Computed values

Task: estimate the PBEsol+DMFT result for Fe5Si (P2/m).
Answer: largest lasting moment of a d shell in the paramagnet 2.078 μB and largest instantaneous moment of a d shell 2.454 μB

Task: estimate the BLYP+D3 result for a substitutional boron impurity at the gallium site (B_Ga) (site 2 of 4) in indium gallium aluminum phosphide InGa4AlP6 (Pmm2) (1 in every 8 substituted) (remark: doubtful: it includes the strain energy of another functional's geometry).
Answer: substitution energy 1.08 eV

Q: What does HSE06 give for a substitutional lutetium impurity at the scandium site (Lu_Sc) in yttrium orthoscandate (YScO3) (Pnma) (1 in every 8 substituted)?
A: The computed widest gap near the Fermi level is 6.280 eV and the computed gap between filled and empty levels is 6.280 eV.
Measurements on YScO3 (phase not stated) find a band gap of 5.8 eV (film, co-sputtered on Ge).

Task: estimate the HSE06 result for BaSr3Sb2O (I4mm).
Answer: computed band gap 1.37 eV

Task: estimate the PET-OMat-S+D3(BJ) (machine-learned potential) result for TiBrCl (Cm).
Answer: bulk modulus 33 GPa

Task: estimate the r²SCAN result for the (110) surface of TaCu2Al intermetallic (P4mm) (d_slab = 4.0 Å).
Answer: density of states within about 0.2 eV of the Fermi level 0.687 states/eV per atom

Q: What does MS2 give for a substitutional bromine impurity at the oxygen site (Br_O) in rocksalt strontium monoxide (1 in every 16 substituted) (remark: doubtful: the moment doesn't fit the electron count, so bands are partly filled on this k-mesh)?
A: The computed widest gap near the Fermi level is 3.255 eV and the computed gap between filled and empty levels is 0.000 eV.
When undoped SrO (Fm-3m) is measured, the band gap is 5.8 eV.

Q: What does PBEsol give for Sc2RuIn intermetallic (P4/mmm)?
A: The volume is 18.8 Å³/atom.
In experiments on it, the volume is 19.23 Å³/atom (293 K, diffraction).

Q: What does OFR2 give for MoIr5RhGa intermetallic (Pmmm)?
A: The density of states within about 0.4 eV of the Fermi level is 0.633 states/eV per atom and the energy of mixing from MoRh6Ga and MoIr6Ga in the P4/mmm structure is -7.186 meV/atom.

Q: What does HISS give for a slab model of the (11-20) surface of AlGa3PSb3 (roughly 8 angstroms thick, using the ordered phase's crystallographic axes, outermost antimony atoms replaced by arsenic)?
A: The electron affinity is 3.79 eV.

Task: estimate the PBEsol result for the (010) AgGe2As3 surface (Cc) (d_slab = 12.2 Å) (remark: doubtful: this method may have relaxed the cell to another structure than the given one).
Answer: surface energy 0.56 J/m2

Task: estimate the r²SCAN result for a substitutional antimony impurity at the phosphorus site (Sb_P) (next to 2 Al and 2 B) in AlB2P2As (C2) (1 in every 12 substituted).
Answer: substitution energy 1.64 eV